DFT results

[HSE06] NiAl7Ru8O32 (P-1): calculated VBM–CBM gap = 1.51 eV
[an optimally tuned hybrid (PBE-based)] GaInAg₂Te₂Se₂ (C2): tuned short-range Fock exchange fraction α = 31.0 %, WF spread Ω for the orbital used to tune the hybrid = 3.22 Å²
[r2SCAN+U] Fe₈Mn₇La₈Ca₈SiO₄₈ (P1): average volume per atom = 11.2 Å³/atom
[G0W0 with spin-orbit coupling] GeSb2Se4 (R-3m): calculated VBM–CBM gap = 0.41 eV
[r2SCAN] Fe-Co compound Fe₉Co₇ (Pm3̄m), Feᵢ center (remark: with the framework broken): E_bind (single Fe interstitial) = -6.08 eV
[r2SCAN] GaAsO₂ (P6₃/mmc): crystal density = 6.11 g/cm3, formation energy with respect to competing phases = 194 meV atom⁻¹, crystal binding energy relative to isolated atoms = 4.22 eV atom⁻¹, DOS at E_F = 0.11 per eV per atom
[B3LYP] Cd₁₁PtC₁₂N₂₄ (C2/m), spin-paired calculation: average volume per atom = 13.8 Å³/atom
[HSE06] gallium aluminum carbide (Ga₂Al₂C₃) (R3̄m): calculated VBM–CBM gap = 1.11 eV
[r2SCAN+rVV10] Ag₃SbTe₃ (Pnma): crystal density = 6.89 g/cm3, formation energy with respect to competing phases = 40 meV atom⁻¹, crystal binding energy relative to isolated atoms = 2.89 eV atom⁻¹
[r2SCAN] V-Ni-Sn compound VNi₁₅Sn₄ (P4/mmm): formation enthalpy = -0.15 eV atom⁻¹
[r2SCAN] Pr-Mg-Ga compound Pr₂₄Mg₇Ga (P4/mmm), spin-paired calculation: crystal density = 5.85 g/cm3, DOS at E_F = 1.068 per eV per atom
[r2SCANh] scandium molybdenum oxide (Sc₆MoO₁₂) (R3̄): net spin moment = 0.00 μ_B/atom
[r2SCAN+rVV10] Sr-Al compound SrAl₅ (P6/mmm), (101̄0) slab: work function Φ = 3.05 eV
[r2SCAN] gamma-In₂Se₃ (P6₁): formation enthalpy = -0.69 eV atom⁻¹ [expt.: In2Se3 (phase not stated): formation enthalpy = -82.2 kcal/mol, or -0.713 eV/atom (298 K, combustion calorimetry)]
[HSE06+D3] hexagonal GaTe (P6₃/mmc): average volume per atom = 28.8 Å³/atom [expt.: GaTe (C2/m): volume = 29.94 Å³/atom (diffraction)]
[r2SCAN] Li-Ag compound Li₃Ag₂ (P4/mmm): net spin moment = 0.00 μ_B/atom
[r2SCAN] Fe2MoAl (Fm-3m), (331) surface: work function Φ = 4.43 eV
[r2SCAN+rVV10] strontium nickel hydride (Sr₂NiH₅) (I4mm), (100) slab (remark: a learned potential puts a cut that couldn't be used 0.17 J/m² lower): electron affinity (semilocal DFT) = 2.73 eV, ionisation energy I at the semilocal level = 3.01 eV
[r2SCAN] W-Al compound W₁₁Al₄ (P1̄), (1̄11) slab: surface energy per unit area = 3.05 J/m^2
[r2SCAN] CrB-type NiB(010): r2SCAN molecular adsorption energy of H₂S = -0.45 eV
[r2SCAN+rVV10] Y5GeTe5 (C2/m), neutral Te vacancy, Te-rich: energy of formation = 4.29 eV
[HSE06] MgGeP₂ (I4̄2d): net spin moment = 0.00 μ_B/atom
[r2SCAN+U] cesium sodium chromium fluoride (Cs₂NaCrF₆) (R3̄m): elastic shear modulus = 20 GPa, Young's modulus of elasticity = 52 GPa
[r2SCAN+rVV10] defect chalcopyrite Ga₂ZnSe₄(101): surface energy per unit area = 0.62 J/m^2